First-principles data

| Compound | Symmetry | Case | Theory | Remark | Result | measured |
|---|---|---|---|---|---|---|
| CsInO$_2$ | #122 | - | r²SCAN | - | ρ 5.52 g cm⁻³; decomposition energy (negative if stable) 2 meV atom⁻¹; cohesive energy (E$_{coh}$) 3.87 eV/atom | - |
| Tb$_2$Rh$_3$Si$_5$ | #15 | interstitial H atom | r²SCAN | 4f moments left out | binding energy of a single interstitial H atom -0.46 eV; relaxation volume of one H interstitial 3.5 Å³; change in total magnetization of the cell upon insertion of one H atom 0.00 Bohr magnetons | - |
| KNa(N$_3$)$_2$ | #12 | - | r²SCAN+rVV10 | - | net spin moment 0.00 μB per atom | - |
| SrIr$_2$Al$_2$ | #139 | no spin | r²SCAN | - | ρ 9.18 g cm⁻³; cohesive energy (E$_{coh}$) 5.39 eV/atom; D(E$_F$) 0.436 per eV per atom | - |
| LiLa$_2$RuAs | #160 | - | r²SCAN | - | ΔH$_f$ -0.59 eV/atom | - |
| TlBO$_3$ | #62 | - | HSE06 | - | computed E$_g$^dir 1.33 eV | - |
| Rb₂ThF₆ | Immm | - | r²SCAN | - | ρ 4.91 g cm⁻³; decomposition energy (negative if stable) 20 meV atom⁻¹; cohesive energy (E$_{coh}$) 5.27 eV/atom | - |
| Tl primary knock-on atom in GaSb strained by +2.5% | - | - | PBEsol Born-Oppenheimer dynamics with relativistic knock-on kinematics | - | e-beam energy at the onset of atomic displacement 380 keV | - |
| LaMgAl$_4$ | #216 | - | r²SCAN | - | volume per atom 20.9 Å³/atom | - |
| crystal of Cu$_2$O grown at anion share 0.5 and a temperature of 950 °C, with nitrogen doping of 10^15 per cm³ | - | - | r²SCAN | - | log10 of the compensating charge concentration in cm⁻³ 16.54; supersaturation in energy terms -0.463 eV | - |
| Ta$_3$Ru$_2$CuSn$_3$ | #9 | - | r²SCAN | - | ΔH$_f$ -0.16 eV/atom | - |
| 10^16.6 cm⁻³ Mg-doped CuAlO$_2$ from growth at 880 °C, Cu share 1 and anion share 1 | - | - | HSE06 defect energies with PBEsol corrections | in holes, at the solubility limit | log10 doping limit (cm⁻³) 16.79 | - |
| TmRuSi(0 0 1) slab | #129 | - | RPBE | on (001), nearest to Si | RPBE energy of N$_2$ fragments coadsorbed on neighboring sites -1.85 eV | - |
| Si: silicon with 1 C, 2 O and 2 H added, structure 13cb05 | - | - | r²SCAN | - | energy relative to the initial configuration -0.91 eV | - |
| KSiN$_2$H | #29 | - | r²SCAN+rVV10 | - | ρ 2.72 g cm⁻³; decomposition energy (negative if stable) 64 meV atom⁻¹; cohesive energy (E$_{coh}$) 4.37 eV/atom | - |
| LiRuGa$_2$(1 1 0) slab | #225 | - | r²SCAN+rVV10 | - | work function φ 4.36 eV | - |
| CsRu$_2$S$_2$(0 0 1) slab | #139 | - | PBE | - | work function φ 1.69 eV | - |
| calcium metavanadate | #12 | - | r²SCAN+rVV10 | - | net spin moment 0.00 μB per atom | - |
| Pr$_2$ScPt$_2$ | #12 | interstitial H atom | r²SCAN | 4f moments left out | binding energy of a single interstitial H atom 0.91 eV; relaxation volume of one H interstitial 2.1 Å³; change in total magnetization of the cell upon insertion of one H atom -0.57 Bohr magnetons | - |
| Cu$_2$Ta$_3$PS$_4$ | #6 | - | LDA | - | volume per atom 15.5 Å³/atom | - |
| FeSi-type RhSn(1 0 0) slab | - | - | RPBE | - | energy of oxygen adsorption with the revised Perdew–Burke–Ernzerhof (RPBE) functional 1.33 eV; RPBE-calculated adsorption energy E$_{ads}$ for CO -1.39 eV; O adsorption energy minus CO adsorption energy (RPBE) 2.72 eV | - |
| EuIr$_2$B$_2$ | #139 | - | PBE | - | volume per atom 15.5 Å³/atom | EuIr2B2 (Fddd): volume 14.99 Å³/atom (diffraction) |
| WS2: monolayer WS2 with 4 O added and 1 S removed, structure e621c4 | - | - | PBEsol | - | energy relative to the initial configuration -0.82 eV | - |
| Cs2ZnF4 | I4/mmm | - | r²SCAN | - | Wulff-shape surface energy Σγ_hkl A$_{hkl}$/ΣA_hkl 0.19 J/m²; relative area of the most exposed facet family in the Wulff construction 62 %; particle flatness (Wulff model) 2.93; elongation ratio of the Wulff shape 1; sphericity of the equilibrium crystal shape 0.72; 5 nm particle formation energy -2.803 eV/atom | - |
| CsKSi$_2$H$_6$ | #166 | - | HSE06 | - | computed E$_g$^dir 3.36 eV | - |
| CaYGe3 | Cmcm | (010) surface | r²SCAN | - | surface energy γ 0.54 J/m² | - |
| GeSi alloy (Si content: 50%, Ga concentration: 10^20/cm³, growth: 900 °C in 10^−2.5 bar hydrogen, post-growth anneal: 400 °C) | - | - | r²SCAN | - | log₁₀ of the hole density in cm⁻³ 20.00; supersaturation in energy terms -0.379 eV | - |
| Ag$_3$PaTe$_4$ | #215 | - | r²SCAN+rVV10 | - | ρ 6.45 g cm⁻³; decomposition energy (negative if stable) 192 meV atom⁻¹; cohesive energy (E$_{coh}$) 3.59 eV/atom | - |
| RbLaO$_2$ | #166 | - | r²SCAN+rVV10 | - | net spin moment 0.00 μB per atom | - |
| NiPtSi | P-62m | (11-21) surface | r²SCAN | - | adsorption energy of intact CH$_4$ (r²SCAN) -0.12 eV | - |
| Nb$_2$Sn$_5$(0 0 1) slab | #127 | - | r²SCAN+rVV10 | perhaps lowered by a distortion | surface energy γ 0.60 J/m² | - |
| KAlGe$_2$O$_6$ | #15 | - | a learned potential, which relaxed it where DFT didn't | - | equilibrium volume predicted by a machine-learned interatomic potential 11.61 Å³/atom; formation energy after relaxation with a machine-learned potential only -2.390 eV/atom; energy above hull after MLIP-only relaxation 48 meV atom⁻¹ | - |